Simulation summary

Within r²SCAN+D3(BJ), monoclinic Hf₂N₂AtBr in C2/c, #15 is found to have a volume of 23.6 Å³ per atom.
tetragonal WZrGe₂Si₂ in P4mm, #99 was studied in revTPSS, where its volume equals 15.4 Å³ per atom.
hexagonal ZnAuLa₂Si₂ in P6̄m2, #187 was studied in DFT-PBEsol, where its volume equals 22.4 Å³ per atom.
tetragonal WO₃ in P4/ncc, #130 (under uniaxial strain of +3% in the [110] direction) was studied in DFT (r2SCAN), where its volume equals 14.1 Å³ per atom. As measured, unstrained WO3 (P4/ncc) has a volume of 13.74 Å³/atom (diffraction).